DFT results

Compound, Space group, System, Method, Remark, Result, experiment
Hf2CoPt3Si4, "P-4m2, tetragonal", +4.5% biaxial strain parallel to (001), LDA, -, density of states within about 0.2 eV of the Fermi level 0.582 states/eV per atom; spin polarisation near the Fermi level -11.58 %; largest spin moment on one atom 0.684 μB, -
MoVC2, P-3m1, -, PBE, -, density of states within about 0.2 eV of the Fermi level 0.758 states/eV per atom; mean Fermi velocity 2.974 10⁵ m/s, -
MnV, "Pm-3m, cubic", -, LDA, -, density of states within about 0.2 eV of the Fermi level 0.350 states/eV per atom; mean Fermi velocity 5.430 10⁵ m/s; shear modulus (Hill average) 130.1 GPa; Young's modulus (Hill average) 338.9 GPa; elastic constant C11 558.3 GPa; elastic constant C12 150.5 GPa, -
Al2PAs, "Pmn21, orthorhombic", in the Ga2PAs lattice, HSEsol, -, theoretical band gap 2.31 eV, -
Sr2HfZrO6, "C2/m, monoclinic", -, r2SCAN, -, theoretical smallest direct gap 4.439 eV, -
Sn2AsI, Pmc21, -0.8% uniaxial strain along [001], rev-vdW-DF2, -, longest distance from As to its first shell of neighbours 2.789 Å; mean transverse strain 0.150 %, -
CuGaS2, "P63/mmc, hexagonal", -, MS2, -, hole mass (harmonic mean over directions) 0.652 m_e, "CuGaS2 (I-42d): hole mass = 0.69 m_e (single crystal, Hall-effect analysis)"
SnGe2Si2, "Cm, monoclinic", "(001) in-plane biaxial strain of +1.5%, no out-of-plane cell relaxation", r2SCAN, -, "energy relative to the unstrained cell 5.431 meV/atom; mean in-plane stress, positive in tension 2.489 GPa", -
rock salt ZnO, "Fm-3m, cubic", -, PBE, -, lattice constant a 4.338 Å; density 6.620 g/cm³; mean distance to the nearest neighbour 2.169 Å; shortest distance from O to its first shell of neighbours 2.169 Å; longest distance from O to its first shell of neighbours 2.169 Å, "a = 4.275 Å (rocksalt, high-pressure phase, X-ray diffraction), density = 6.91 g/cm³ (rock salt)"
Na3LiS4, P-3m1, -, PBE, -, theoretical band gap 1.27 eV, -
EuGeN2, P3m1, -, SevenNet-l3i5 (machine-learned potential), doubtful: it relaxed to a cell whose proportions differ from the given one's by over 8%, formation energy -0.32 eV/atom, -
Tl2ZnZrS4, "C2/m, monoclinic", +3% biaxial strain parallel to (001), PET-MAD-S 1.6 (machine-learned potential), -, "energy relative to the unstrained cell 6.205 meV/atom; mean in-plane stress, positive in tension 1.382 GPa", -
TiVCN, "P3m1, trigonal", -, PET-OMat-S (machine-learned potential), -, formation energy -0.78 eV/atom, -
Ge2VPS5, "P3m1, trigonal", -, rVV10, -, volume 19.5 Å³/atom, -
SrEu, Cmmm, -, PBEsol, -, lattice constant a 4.434 Å; lattice constant b 6.359 Å; lattice constant c 6.376 Å; density 4.425 g/cm³; mean distance to the nearest neighbour 3.876 Å, -
Mo2PSe2, "R-3m, rhombohedral", -, PBE+D3(BJ), -, volume 18.2 Å³/atom, -